First-principles data

crystal; symmetry; system; method; remark; result; measured
Al4C2Si; R-3m; -; PBE+D4; doubtful: it includes the strain energy of another functional's geometry; formation energy from the elements 0.02 eV atom⁻¹; -
zinc-blende BP; F-43m; -; revPBE; -; calculated band-gap energy 1.39 eV; band gap = 2.1 eV
orthorhombic Cs₂Te; #62; (0 0 1) facet, 17.1 Å film; PBEsol; -; valence band maximum below the vacuum level 3.11 eV; Cs2Te (Pnma): ionisation energy = 3.5 eV (photoemission threshold)
orthorhombic AuCuHgI₄; #16; -; PBE; -; "a 6.222 Å; lattice constant b 6.438 Å; unit-cell parameter c 6.484 Å; calculated density 6.193 g/cm3; avg. NN distance r_NN 2.695 Å; average nearest-neighbor distance around Au (CN = 4) 2.819 Å"; -
monoclinic B₄CoMn₃; #6; -; PBEsol; -; "calculated density 6.980 g/cm3; avg. NN distance r_NN 1.967 Å; a 4.021 Å; lattice constant b 2.991 Å; unit-cell parameter c 5.280 Å; β angle of the conventional unit cell 90.33 degrees"; -
InTiAs2; P3m1; (11-20) surface, 4.2 Å film; PBEsol; -; calculated band-gap energy 0.00 eV; -
trigonal Cd₃SSeTe; #156; Cl substituting for S (ClS) (site 2 of 2), 1 in 6; r2SCAN; -; "a 4.423 Å; unit-cell parameter c 21.48 Å; average nearest-neighbor distance at the 4-coordinate dopant site 2.858 Å; volume change per atom 1.998 %"; -
tetragonal Cd₂Sc₃Ta₃; #115; Zr substituting for Ta (ZrTa) (next to 4 Cd, 4 Sc and 4 Ta), 1 in 12; PET-MAD-S 1.6 (machine-learned potential); -; substitution energy -0.22 eV; -
B2NP; R3m; (11-20) surface, 4.3 Å film; PET-MAD-S 1.6 (machine-learned potential); -; surface energy per unit area 1.01 J m-2; -
As2Se3; C2/m; sheet, 4 layers; PBE0@PBE; -; valence band maximum below the vacuum level 5.70 eV; -
full-Heusler MnNi₂Sn; -; (1 1 0) facet, 4.2 Å film; PBEsol; -; "avg. NN distance r_NN 2.477 Å; geometric slab thickness excluding atomic radii 2.627 Å; minimum atomic pair distance r_min 2.434 Å"; -
Ni4TiSiO8; F-43m; Ga substituting for Ni, 1 in 8; PBEsol; -; "total spin magnetic moment of the cell 13 Bohr magnetons; maximum site-projected spin moment 1.464 Bohr magnetons"; -
tetragonal C₈Hf₅Nb₃; #123; P substituting for C (PC) (site 5 of 5), 12.5% P; revPBE; -; density of states within about 0.4 eV of the Fermi energy 0.270 states/eV per atom; -
monoclinic MoS₄Se₂W₂; #8; 2D form, 2 layers; PBE; doubtful; CBM depth below vacuum 3.82 eV; -
SnSi7C8; Cm; -; SevenNet-l3i5+D3(BJ) (machine-learned potential); -; "isotropic shear modulus μ (Hill approximation) 118.8 GPa; isotropic Young's modulus in the Voigt–Reuss–Hill (VRH) scheme 299.1 GPa; Poisson's ratio from the Hill-averaged bulk and shear moduli 0.259; empirically estimated Vickers hardness 17.94 GPa"; -
monoclinic HfO₆Pb₂Ti; #6; neutral O vacancy defect (VO) (next to 2 Ti), 30-atom cell; HSE06; -; "calculated widest band gap in the vicinity of the Fermi level 1.822 eV; calculated E_gap (HOMO-LUMO) 1.560 eV"; -
Heusler Co₂FeSi; -; -; r2SCAN; doubtful; "density of states within about 0.2 eV of the Fermi energy 0.194 states/eV per atom; electron spin polarization in an energy window around E_F 45.72 %"; -
Ga7Al7Sb2As12; R3; far pair; GFN1-xTB (tight binding); -; pair interaction energy E_int (negative values indicate attraction) -0.051 eV; -
diamond cubic Si; Fd-3m; neutral Li interstitial, 32-atom cell, from the pure elements; PET-OMat-S (machine-learned potential); -; energy of formation 0.26 eV; -
L12 NaPb₃; -; (1 1 1) facet, 16.8 Å film; PBE; -; work function 3.43 eV; -
triclinic Al₅Mo; #2; neutral Al vacancy defect (VAl) (next to 10 Al and 2 Mo), 36-atom cell, Mo-rich; PBE; -; energy of formation 0.77 eV; -
orthorhombic ordered Si₀.₅Sn₀.₅; #51; (0 0 1) facet, 12.2 Å film, hydrogen-capped; HSE06; -; CBM depth below vacuum 3.76 eV; -
LiFeSSe; P3m1; -; LDA; -; "density of states within about 0.2 eV of the Fermi energy 0.560 states/eV per atom; mean magnitude of the group velocity on the Fermi surface 4.113 10⁵ m/s; elastic stiffness constant C11 104.0 GPa; elastic stiffness constant C12 98.94 GPa; elastic stiffness constant C13 39.24 GPa; elastic stiffness constant C33 104.1 GPa"; -
orthorhombic HfO₈TiV₂; #21; -; rSCAN; doubtful: it includes the strain energy of another functional's geometry; energy relative to the composition-weighted average of TiVO₄ and HfVO₄ in their I4̄m2 forms 0.466 meV/atom; -